Simulation summary

At the GGA-PBEsol level, W2IrPt (No. 25) (ε_biax = -2.25% in the (100) plane) shows an atomic volume of 14 Å³ per atom. According to GGA-PBE, indium arsenide has an atomic volume of 30 Å³ per atom. Measurements on it find a volume of 27.79 Å³/atom (diffraction). According to Stillinger-Weber (force field), Cd2STe (No. 186) (P3m1-ordered, unlike-pair fraction 50%) has an atomic volume of 29 Å³ per atom. According to GGA-PBEsol, CaPbNb2O6 (No. 99) has an atomic volume of 13 Å³ per atom. According to GGA-PBEsol, barium stannate (No. 74) (relaxed from Pnma) has an atomic volume of 14 Å³ per atom. As measured, BaSnO3 (Pm-3m) has a volume of 13.87 Å³/atom (diffraction). According to PBE+D3(BJ), NiNbS4 (No. 187) (ε_biax = -1.2% in the (0001) plane) has an atomic volume of 17 Å³ per atom. At the PET-OMat-S (machine-learned potential) level, FePtPdNi (No. 10) (under uniaxial strain of +1.5% in the [100] direction) shows an atomic volume of 13 Å³ per atom. According to EAM (force field), Ti2CuAl3 (No. 8) (ε_biax = +0.75% in the (010) plane) has an atomic volume of 16 Å³ per atom. According to revTPSS, Ni2In-type magnesium stannide (No. 194) has an atomic volume of 23 Å³ per atom. As measured, Mg2Sn (Fm-3m) has a volume of 25.73 Å³/atom (diffraction). At the PBE+D3(BJ) level, WTaSe3Te (No. 44) shows an atomic volume of 22 Å³ per atom. At the PET-MAD-S 1.6 (machine-learned potential) level, Ag2AlGaSe4 (No. 82) shows an atomic volume of 25 Å³ per atom. According to GGA-PBEsol, 4H-silicon carbide (under uniaxial strain of -0.5% in the [0001] direction) has an atomic volume of 10 Å³ per atom. Experimentally, unstrained SiC (R3m) has a volume of 10.36 Å³/atom (diffraction).